Task: estimate the DFT-PBEsol result for a BaSn<sub>2</sub>O<sub>3</sub>(110) slab [C2/c, monoclinic] (10.0 Å film).
Answer: surface energy 0.45 J/m^2

Task: estimate the DFT-r2SCAN result for a neutral Pd vacancy (site 5 of 5) in MoPd12Au3 [P4/mmm] (32-atom cell).
Answer: DOS within ~0.4 eV of E<sub>F</sub> 1.025 states/eV per atom

When MgMoO4 (C2/m) is measured, the optical gap is 4.97 eV (the energy at which the edge's Urbach tails converge, from 100 to 500 K, by optical absorption, on a single crystal).
Task: estimate the DFT-r2SCAN result for Cr<sub>Mg</sub> (site 1 of 2) in β-magnesium molybdate (1 in 4).
Answer: computed largest energy gap near the Fermi level 1.530 eV and computed E<sub>LUMO</sub> − E<sub>HOMO</sub> 0.086 eV

Q: What does DFT-r2SCAN give for CdGa<sub>5</sub>Al<sub>5</sub>O<sub>16</sub> [Cm, monoclinic]?
A: The a is 10.09 Å, the lattice parameter b is 5.836 Å and the length of lattice vector c is 9.855 Å.

Task: estimate the DFT-HSE06 result for ZrAg<sub>2</sub>In [P4mm, tetragonal].
Answer: DOS within ~0.2 eV of E<sub>F</sub> 0.480 states/eV per atom and avg. Fermi velocity v<sub>F</sub> 5.545 10⁵ m/s

Task: estimate the DFT-r2SCAN result for SrCF [C2/m, monoclinic].
Answer: m<sub>e</sub>* 0.88 mₑ

Q: What does rVV10 give for ZrSe<sub>5</sub> [Cmcm, orthorhombic]?
A: The average volume per atom is 27.1 Å3/atom.

Q: What does HISS give for a Mg<sub>3</sub>RhGa<sub>2</sub>(010) slab [Immm, orthorhombic] (8.8 Å film)?
A: The computed bandgap is 0.00 eV.